DFT results

compound	symmetry	system	experimental value	theory	calculated band gap [eV]
NiWO4	P2/c	on the r2SCAN+U structure	band gap 3.0 eV (monoclinic wolframite, powder, 300 K, optical absorption)	G₀W₀@HSE06 with spin-orbit coupling	4.6
Nb2K3AsSe11	Cc	based on the r²SCAN-rVV10 crystal structure	-	CAM-B3LYP	4.6
Hg3Tl2Se4	C2/c	based on the r²SCAN-rVV10 crystal structure	optical gap 1.57 eV (at an unstated temperature)	G₀W₀@PBE	1.7
AuTeI	P2_1/c	-	optical gap 0.9 eV (approximate value, spectral reflectance)	HSE06+D3	1.3